DFT results

MACE-MPA-0 (machine-learned potential) run on BaLaCuO4 (I4mm), +1% (001) biaxial strain finished: ΔE vs. the undeformed cell = 1.196 meV/atom, mean in-plane stress σ∥ (positive = tensile) = 1.230 GPa
PBEsol run on KGa2F7 (Cmmm) finished: heat of formation = -2.6 eV/atom
HSE06 run on HgZn3S2Se2 (Pm) finished: shortest Zn nearest-neighbour distance = 2.339 angstrom, maximum distance from Zn to its first-shell neighbors = 2.496 angstrom
rSCAN run on VIr7 (Fm-3m) finished: volume = 14 A^3/atom
r²SCAN run on BeZn4S4Se (Imm2) finished: CBM effective mass = 0.21 mₑ
HSE06 run on TiTaGaC (P-3m1) (remark: without LO-TO splitting) finished: highest phonon wavenumber at q = 0 (without LO–TO splitting) = 706 cm-1
HSE06 run on HfNb2Mo3 (Cmmm), keeping the TiNb2Mo3 lattice finished: calculated band gap = 0.0 eV
MACE-MPA-0 (machine-learned potential) run on Ta2Co2Ir3Rh (Fmmm) finished: arithmetic mean of the Voigt and Reuss shear moduli = 164.7 GPa, E_VRH = 421.3 GPa, ν (Hill average) = 0.279, longitudinal wave speed cL in a polycrystal = 5.622 km s⁻¹, aggregate shear-wave velocity VS = 3.114 km s⁻¹, elastic Debye temperature θD = 426.8 K
PET-MAD-S 1.6 (machine-learned potential) run on Ba3SrGa4Si4 (P-6m2), -0.75% [0001] uniaxial strain finished: ΔE vs. the undeformed cell = 0.415 meV/atom, longitudinal stress in uniaxial tension (+) or compression (−) = -0.660 GPa
HSEsol+SOC run on V6ZnSb (Pm-3) finished: calculated band gap = 0.0 eV
HISS run on Pb2SnSTe2 (P3m1), at 1.5 GPa finished: calculated band gap = 0.7 eV
PET-OMat-S (machine-learned potential) run on Ru2CoAl4 (R-3m), -2% [11-20] uniaxial strain (remark: without LO-TO splitting) finished: highest phonon wavenumber at q = 0 (without LO–TO splitting) = 355 cm-1
PET-OMat-S+D3(BJ) (machine-learned potential) run on Sn3PtS6Se2 (P3m1) finished: volume = 22 A^3/atom
r²SCAN run on HfTa2Ti3N6 (P-6m2) (remark: doubtful) finished: c-axis electron-phonon resistivity at room temperature = 39.84 μΩ·cm
r²SCAN run on Ca2SrWO6 (C2/m) finished: volume = 14 A^3/atom
PBEsol run on Sr4Zn (I4/mmm) finished: volume = 42 A^3/atom
PBEsol run on Y2Sc2InN5 (Immm) finished: bulk modulus B0 = 184 GPa
SevenNet-0 (machine-learned potential) run on Sr2IrGe (R3m) finished: lowest zone-center optical phonon frequency (negative if imaginary) = 52.53 cm-1
MACE-MPA-0+D3(BJ) (machine-learned potential) run on AgCoS2 (R-3m) finished: volume = 16 A^3/atom
r²SCAN run on MgHgSn2P4 (I-4) finished: volume = 25 A^3/atom
PET-MAD-S 1.6 (machine-learned potential) run on Pb5SnTe6 (C2/m), +2.25% equibiaxial strain in (100), other strain components zero (remark: without LO-TO splitting) finished: highest phonon wavenumber at q = 0 (without LO–TO splitting) = 100 cm-1
PBEsol run on CN (Pnnm), -0.5% biaxial strain in the (010) plane (remark: without LO-TO splitting) finished: highest phonon wavenumber at q = 0 (without LO–TO splitting) = 1345 cm-1 [experiment: unstrained CN (Pbca): highest zone-centre phonon 2340 cm⁻¹ (20 K, Raman spectroscopy)]
r²SCAN run on Ca2CdSe3 (Immm) finished: heat of formation = -1.5 eV/atom
r²SCAN run on Hf2GeAs3 (P-4m2) (remark: doubtful) finished: density of states within about 0.4 eV of the Fermi energy = 0.343 states/eV per atom
r²SCAN run on HfMoC (P31m) finished: volume = 14 A^3/atom
PBEsol run on Rb2Ra2S3 (C2/m) finished: elastic Debye temperature θD = 139.8 K
PBEsol run on InGaTe (P3m1), +2% [0001] uniaxial strain finished: volume = 26 A^3/atom
PBEsol run on Al3InAsSb3 (Cm) finished: harmonic mean of the directional hole effective masses = 0.146 mₑ, arithmetic mean of the Voigt and Reuss shear moduli = 28.56 GPa, E_VRH = 72.95 GPa, frequency of the highest optical mode at Γ in the computed cell = 334.9 cm-1, energy relative to the composition-weighted average of In4AsSb3 and Al4AsSb3 in their I-42m forms = 2.255 meV/atom, ν (Hill average) = 0.277
TASK run on Zn3PI3 (Pm), -2.4% [100] uniaxial strain finished: calculated Eg^dir = 3.419 eV
PBEsol run on inverse perovskite Sc3InN, -3.6% [110] uniaxial strain finished: lowest zone-center optical phonon frequency (negative if imaginary) = 149.2 cm-1
PBEsol run on K3In2I5 (C2/m), keeping the Tl3In2I5 lattice (remark: without LO-TO splitting) finished: highest phonon wavenumber at q = 0 (without LO–TO splitting) = 126 cm-1
DD-r²SCANH run on Cs3TaS2Se2 (Fmm2) finished: calculated Eg^dir = 4.581 eV